Computed values

YbNi2 (space group Fd-3m) / r2SCAN / calculated E_g 0.00 eV; vs experimental value: band gap = 0 eV (a metal, no gap)
ilmenite-type SnMgO3 (space group R-3) / DD-r2SCANH with spin-orbit coupling / calculated E_g 5.94 eV; vs experimental value: SnMgO3 (phase not stated): optical gap = 3.38 eV (film, direct allowed, spray-deposited from 1:1 Mg:Sn solution, annealed at 500 C, Tauc plot)
PaCsF6 (space group R-3) / PBEsol / calculated E_g 4.55 eV
Li3Mn2(PO4)3 (space group P21/c) / r2SCAN+U / calculated E_g 1.48 eV
LiAgZn2F6 (space group Immm) / HSE06 / calculated E_g 3.78 eV
Pb2Cs2O3 (space group I2_13) / HSE06 / calculated E_g 2.51 eV
Rb2InBr5 (space group I4mm) / HSEsol / calculated E_g 3.65 eV
ReFeMn2O8 (space group P2) / r2SCAN+U / calculated E_g 0.00 eV